Simulation summary

crystal, symmetry, case, functional, remark, result, experimental value
TaVO5, Cmcm, -, DFT-r2SCAN, doubtful, electron effective mass m* 0.59 m₀, -
h-BN, P63/mmc, "+3% biaxial strain in the (0001) plane, other dimensions held", DFT-r2SCAN, doubtful, harmonic average of the effective mass of holes over crystal directions 1.145 m₀, -
Cd4SSe2Te, Pm, -, DFT-PBE, doubtful: the gap is so narrow that the bands may be inverted, electron effective mass m* 0.06 m₀, -
rock-salt hafnium(III) nitride, Fm-3m, -, DFT-PBE, doubtful: it includes the strain energy of another functional's geometry, total-energy difference E − E_P63/mmc -25.11 meV/atom, -
Fe3K2Ge5O14, P-1, -, PBE+U, -, enthalpy of formation -2.0 eV/atom, -
In2AlAs3, P3m1, -1.2% uniaxial strain along [11-20], B3LYP, -, calculated Eg 1.3 eV, -
GdYAs2, R-3m, -, DFT-PBE, -, electronic DOS in a window of about ±0.2 eV centered on the Fermi energy 0.105 states/eV per atom; electron spin polarization in an energy window around EF 22.55 %; largest local spin magnetic moment μ_spin 6.784 Bohr magnetons, -
TiSiC2, P63mc, -, PET-OMat-S (machine-learned potential), -, lowest optical-branch frequency at the BZ center (negative for an imaginary mode) 86.72 cm⁻¹, -
Na4AsBr, I4/mmm, -2% (001) biaxial strain, DFT-PBE, -, volume 28 Å³ per atom, -
β-silicon(IV) bromide, -, at p = 1.5 GPa, DFT-r2SCAN, doubtful, electron effective mass m* 0.65 m₀, -
delta-AuSn, P63/mmc, -, optB88-vdW, -, DOS(EF) 0.325 states/eV per atom; avg. Fermi velocity vF 11.79 10⁵ m/s, -
Nb3HfO8, Immm, +1.2% (010) biaxial strain, DFT-PBEsol, -, calculated Eg 0.0 eV, -
SnO2, P3221, -, DFT-PBEsol, without LO-TO splitting, highest Γ-point phonon frequency 752 cm⁻¹, SnO2 (P42/mnm): highest zone-centre phonon = 781 cm⁻¹ (Raman)
TiNi, P4/mmm, -, DFT-PBE, -, calculated Eg 0.0 eV, "TiNi (phase not stated): band gap = 0 eV (metallic, no gap)"
rhombohedral dibismuth triselenide, R-3m, -, PET-OMAD-S+D3(BJ) (machine-learned potential), -, lowest optical-branch frequency at the BZ center (negative for an imaginary mode) 46.20 cm⁻¹, -
AgAsNF, R3m, -, SevenNet-0+D3(BJ) (machine-learned potential), without LO-TO splitting, highest Γ-point phonon frequency 477 cm⁻¹, -
In3La, Pm-3m, -, vdW-DF-cx, -, calculated Eg 0.0 eV, "band gap = 0 eV (a metal, no gap)"
lead hafnium oxide (PbHfO3), Amm2, "under biaxial strain of +2.4% in the (100) plane, other dimensions fixed", DFT-r2SCAN, -, mean nearest-neighbour (NN) spacing 2.106 Å; smallest first-neighbour distance of oxygen 2.026 Å; distance from O to its farthest first-shell neighbor 2.249 Å, -
WMoO6, P4mm, -0.8% (001) biaxial strain, DFT-PBE, -, calculated Eg 0.2 eV, -
Y2Re4SnGeC2, Amm2, -, PET-OMat-S (machine-learned potential), -, volume 17 Å³ per atom, -
Na2SeO, P-6m2, at p = 2.5 GPa, HSE06@PBE, -, calculated Eg 1.3 eV, -
Nb5Se4, I4/m, -, DFT-r2SCAN, -, a 9.939 Å; c lattice constant 3.446 Å; ρ 7.614 g/cm³; mean nearest-neighbour (NN) spacing 2.637 Å, "a = 9.852 Å (298 K, powder X-ray diffraction)"
MnFeNi, Imm2, +1.2% biaxial strain in the (001) plane, MACE-MPA-0 (machine-learned potential), -, volume 11 Å³ per atom, -
Co4TiGe, P-6m2, -, DFT (LDA), doubtful: it includes the strain energy of another functional's geometry, enthalpy of formation -0.2 eV/atom, -
CrMn3Ge4, R3, -, PET-OMat-S (machine-learned potential), -, elastic stiffness c44 85.27 GPa, -
lithium iron(II) arsenate (LiFeAsO4), Pnma, keeping the LiFePO4 lattice, rSCAN, -, largest local spin magnetic moment μ_spin 3.647 Bohr magnetons, -
AlFeBi2O6, R3, +0.8% (11-20) biaxial strain, revTPSS, doubtful, harmonic average of the effective mass of holes over crystal directions 2.602 m₀, -
TaPb2ScO6, P4/mmm, optimization started from an orthorhombic Pmmm cell, DFT-PBEsol, -, total-energy difference E − E_P4/mmm 0.00 meV/atom, -
CdLi6Cl8, Fm-3m, -, MACE-MPA-0 (machine-learned potential), -, longitudinal sound velocity vl (polycrystalline) 4.686 km s⁻¹; vt (polycrystal) 2.652 km s⁻¹; Debye temperature derived from elastic moduli 328.6 K, -
PbSb2O6-type CaSb2O6, P-31m, -, PBEsol+D3(BJ), -, calculated minimum vertical band gap 2.762 eV, -
ScBN2, P-6m2, -, DFT (LDA), doubtful: it relaxed to a cell whose proportions differ from the given one's by over 8%, electronic DOS in a window of about ±0.2 eV centered on the Fermi energy 0.458 states/eV per atom; avg. Fermi velocity vF 1.736 10⁵ m/s, -
Ge2Si3O10, C2, -, rigid-ion Morse (force field), -, bulk modulus B 64 GPa, -